{"compound": "rhombohedral BaAl2O4", "space_group": "R3", "experiment": "BaAl2O4 (P63): formation enthalpy -2324 kJ/mol (298 K, Kubaschewski's thermochemical tables)", "method": "r²SCAN", "enthalpy of formation [eV per atom]": -3.26}
{"compound": "rhombohedral Ag2SnTeI2", "space_group": "R3m", "method": "r²SCAN", "enthalpy of formation [eV per atom]": -0.27}
{"compound": "InTi4N3", "space_group": "P-6m2", "method": "r²SCAN", "enthalpy of formation [eV per atom]": -1.56}
{"compound": "cubic K2NaP", "space_group": "F-43m", "method": "r²SCAN+rVV10", "enthalpy of formation [eV per atom]": -0.37}
{"compound": "Lu3MgN", "space_group": "Pm-3m", "method": "r²SCAN+rVV10", "enthalpy of formation [eV per atom]": -0.84}
{"compound": "orthorhombic Cs2LiAuO2", "space_group": "Fmmm", "method": "r²SCAN", "enthalpy of formation [eV per atom]": -1.26}
{"compound": "rhombohedral Li4MgP2", "space_group": "R3m", "method": "HSE", "enthalpy of formation [eV per atom]": -0.80}
{"compound": "hexagonal Li2Rh3CuBi3", "space_group": "P6_3/mcm", "method": "r²SCAN+rVV10", "enthalpy of formation [eV per atom]": -0.20}
{"compound": "monoclinic Hg3O", "space_group": "C2/m", "system": "nonmagnetic calculation", "method": "r²SCAN+rVV10", "enthalpy of formation [eV per atom]": -0.17}
{"compound": "orthorhombic LiAlF4", "space_group": "Cccm", "method": "r²SCAN", "enthalpy of formation [eV per atom]": -3.64}
{"compound": "trigonal SnSb2", "space_group": "P-3m1", "method": "r²SCAN", "enthalpy of formation [eV per atom]": 0.06}
{"compound": "triclinic CuSb5S8", "space_group": "P-1", "method": "r²SCAN+rVV10", "enthalpy of formation [eV per atom]": -0.30}
{"compound": "Zn(SeCN)2", "space_group": "Fdd2", "method": "r²SCAN", "enthalpy of formation [eV per atom]": 0.14}
{"compound": "orthorhombic NaAs", "space_group": "P2_12_12_1", "experiment": "formation enthalpy -96.2 kJ/mol (single crystal, 298.15 K)", "method": "r²SCAN", "enthalpy of formation [eV per atom]": -0.51}
{"compound": "cubic KLi3TiS4", "space_group": "P-43m", "method": "r²SCAN+rVV10", "enthalpy of formation [eV per atom]": -1.52}
{"compound": "orthorhombic Zn2PBr", "space_group": "Pna2_1", "method": "r²SCAN", "enthalpy of formation [eV per atom]": -0.57}
{"compound": "trigonal NaCuCdS2", "space_group": "P3m1", "method": "r²SCAN", "enthalpy of formation [eV per atom]": -0.81}
{"compound": "tetragonal BaTaNbO6", "space_group": "P4mm", "method": "r²SCAN", "enthalpy of formation [eV per atom]": -3.15}
{"compound": "Ag2CuTaS4", "space_group": "P-42m", "method": "r²SCAN", "enthalpy of formation [eV per atom]": -0.64}
{"compound": "Cd2ZrF8·6H2O", "space_group": "C2/c", "method": "r²SCAN+rVV10", "enthalpy of formation [eV per atom]": -1.91}
{"compound": "hexagonal CsHgBi", "space_group": "P-6m2", "method": "r²SCAN+rVV10", "enthalpy of formation [eV per atom]": -0.41}
{"compound": "cubic LiHfCu4", "space_group": "F-43m", "method": "r²SCAN", "enthalpy of formation [eV per atom]": -0.09}
{"compound": "BeAlF5", "space_group": "P321", "method": "r²SCAN+rVV10", "enthalpy of formation [eV per atom]": -3.73}
{"compound": "trigonal Sn3W8Se19", "space_group": "P3", "method": "r²SCAN", "enthalpy of formation [eV per atom]": -0.56}
{"compound": "rhombohedral (H3O)NO3", "space_group": "R3", "method": "optB86b-vdW", "enthalpy of formation [eV per atom]": -0.75}
{"compound": "orthorhombic RbCuO2", "space_group": "Cmcm", "method": "r²SCAN+rVV10", "enthalpy of formation [eV per atom]": -1.16}
{"compound": "TiTcAl6", "space_group": "P4/mmm", "method": "r²SCAN", "enthalpy of formation [eV per atom]": -0.44}
{"compound": "Ce3Ni2Al3B", "space_group": "P-62m", "method": "r²SCAN", "enthalpy of formation [eV per atom]": -0.34}
{"compound": "rhombohedral Tl2PbS2", "space_group": "R-3m", "method": "optB86b-vdW", "enthalpy of formation [eV per atom]": -0.46}
{"compound": "trigonal CaHg2Pt3O6", "space_group": "P-3m1", "method": "r²SCAN+rVV10", "enthalpy of formation [eV per atom]": -1.06}
{"compound": "Ni4Ge3P9", "space_group": "P1", "system": "no spin", "method": "r²SCAN", "enthalpy of formation [eV per atom]": -0.27}
{"compound": "tetragonal PrSmO2Te", "space_group": "P4/nmm", "method": "r²SCAN", "enthalpy of formation [eV per atom]": -3.18}